SrIr2Al3 (space group Cmcm) by DFT-r2SCAN -> volume 19.0 Å^3/atom
CaCu2Sn2 (space group C2/m) by DFT-r2SCAN -> volume 21.1 Å^3/atom
Hg2SnSiP4 (space group I-4) by DFT-r2SCAN -> volume 23.2 Å^3/atom
Li2CaI4 (space group C2/m) by r2SCAN+rVV10 -> volume 35.5 Å^3/atom
Al₆Ge₅ (space group R3̄c) by r2SCAN+rVV10 -> volume 19.9 Å^3/atom
Nb₇Ru₆B₈ (space group P6/m) by DFT-r2SCAN -> volume 11.7 Å^3/atom
Au2SnSeS2 (space group Cmc21) by r2SCAN+rVV10 -> volume 25.6 Å^3/atom
ZrSbSe (space group Immm) by HSE06+D3 -> volume 21.9 Å^3/atom
LiBaBO₃ (space group P2₁/c) by DFT-r2SCAN -> volume 12.6 Å^3/atom; vs lab value: volume 12.51 Å³/atom (diffraction)
tetragonal trinickel phosphide by DFT-r2SCAN -> volume 10.6 Å^3/atom; vs lab value: volume 10.98 Å³/atom (diffraction)
HfZnAl (space group Imma) by DFT-r2SCAN -> volume 16.5 Å^3/atom
monoclinic copper germanium sulphide (space group Cc) by r2SCANh -> volume 18.3 Å^3/atom
VRh₈ (space group I4/mmm) by DFT-r2SCAN -> volume 13.6 Å^3/atom
Na2PdS2 (space group Cmc21) by HSE06+D3 -> volume 18.6 Å^3/atom
NaScCl4 (space group Pbcn) by r2SCAN+rVV10 -> volume 24.6 Å^3/atom; vs lab value: volume 25.52 Å³/atom (diffraction)
ordered BeGe₀.₅Si₀.₅N₂ (space group Pc) by DFT-r2SCAN -> volume 8.8 Å^3/atom